Simulation summary

| crystal | space group | case | functional | result | measured |
|---|---|---|---|---|---|
| Ga4InAgS4Se4 | P-42m, #111 | +1.5% [110]/[001] shear strain | SCAN0 | calculated band gap 2.15 eV | - |
| MgY2ScP (magnesium yttrium scandium phosphide) | P4/mmm, #123 | - | HISS | lowest optical phonon at the zone centre (negative if imaginary) 90.99 cm⁻¹ | - |
| c-BN | - | ε_[111] = -1.5%, uniaxial | DFT (r2SCAN) | calculated smallest direct gap 9.397 eV | BN (hexagonal (layered), P63/mmc): smallest direct gap 6.42 eV (film, 300 K, photocurrent excitation spectroscopy) |
| SrMg5 intermetallic | P6/mmm, #191 | - | hybrid DFT (HSE06) | lowest optical phonon at the zone centre (negative if imaginary) 67.72 cm⁻¹ | - |
| ilmenite-type ZnSnO3 | R-3 | +3.6% uniaxial strain along [0001], other dimensions held | HISS | lowest optical phonon at the zone centre (negative if imaginary) 98.75 cm⁻¹ | - |
| Ba3SnO4 (barium tin oxide) | I4/mmm, #139 | - | DFT (r2SCAN) | volume 19.8 Å³/atom | - |
| TiRh2 intermetallic | P6_3/mmc, #194 | - | DFT (r2SCAN) | volume 14.2 Å³/atom | - |
| Ni5Ag intermetallic | P4/mmm, #123 | - | DFT (PBEsol) | elastic constant C13 166.9 GPa; elastic constant C33 244.1 GPa; elastic constant C44 110.1 GPa; largest spin moment on one atom 0.686 μB; Poisson's ratio (Hill average) 0.320; longitudinal speed of sound in a polycrystal 5.620 km/s | - |
| GaSiO3 | P-31m, #162 | +0.75% [0001]/[11-20] shear strain | DFT (r2SCAN) | lowest optical phonon at the zone centre (negative if imaginary) 189.8 cm⁻¹; mean electronic relative permittivity 3.303; long-wavelength refractive index (mean over directions) 1.817 | - |
| InGaAlP3 | Cc | - | DFT-LDA | volume 21.4 Å³/atom | - |
| KNO2 | Imm2, #44 | - | hybrid DFT (HSE06) | density 1.853 g/cm³; mean distance to the nearest neighbour 1.637 Å; lattice constant a 4.141 Å; lattice constant b 5.815 Å; lattice constant c 6.336 Å; mean distance from the K site to its 7 nearest neighbours 2.864 Å | KNO2 (monoclinic, Cm): density 1.915 g/cm³ |
| In2PBi | I-42d, #122 | - | PET-OMAD-S (machine-learned potential) | volume 30.8 Å³/atom | - |